| crystal | space group | experiment | method | result |
|---|---|---|---|---|
| Ba2PbSnO6 | C2/m | - | DD-PBE0 | calculated smallest direct gap 1.487 eV |
| zinc diphosphide | Pna2₁ | ZnP2 (P21/c): hole mass = 4.27 m_e (along a, exciton reflectivity and transmission spectra); ZnP2 (P43212): shear modulus = 39.3 GPa (by ultrasound, on a single crystal) | DFT-PBEsol | hole mass (harmonic mean over directions) 0.385 m_e; shear modulus (Hill average) 44.85 GPa; Young's modulus (Hill average) 112.8 GPa; Poisson's ratio (Hill average) 0.258; longitudinal speed of sound in a polycrystal 6.140 km/s |